Computed values

HSE06+D3 run on C₇H₄BrNO (space group P2₁), 2 GPa finished: longest distance from C to its first shell of neighbours = 1.429 Å, change in volume = -12.40 %
DFT (r2SCAN) run on HgGeO3 (space group R-3c) finished: mean electron mass = 0.13 m_e
hybrid DFT (HSE06) run on stannite copper cadmium tin selenide (space group I-42m), uniaxially strained by -2% along [100] finished: calculated band gap = 0.61 eV; vs expt.: unstrained Cu2CdSnSe4 (I-42m): band gap 0.89 eV
rev-vdW-DF2 run on Ga₇AlSe₅S₃ (space group P3m1), 1 GPa finished: volume = 23.0 Å³/atom
N12 run on Zn4S3Se (space group P-4m2) finished: shear modulus (Hill average) = 34.34 GPa, Young's modulus (Hill average) = 89.39 GPa, elastic constant C11 = 130.3 GPa, elastic constant C12 = 34.28 GPa, elastic constant C13 = 61.02 GPa
PET-MAD-S 1.6 (machine-learned potential) run on ordered In₀.₇₅Ga₀.₂₅Sb (space group I-42m) finished: energy of formation = -0.23 eV/atom
hybrid DFT (HSE06) run on ordered Cs₁.₅Rb₁.₅Bi (space group P3m1), biaxial ε_∥ = +1.6%, (0001) plane finished: strain normal to the (0001) plane = -0.577 %
DFT (PBEsol) run on Y₂Ni₃ZnGe₄ (space group P-4m2), 16 GPa finished: volume = 14.4 Å³/atom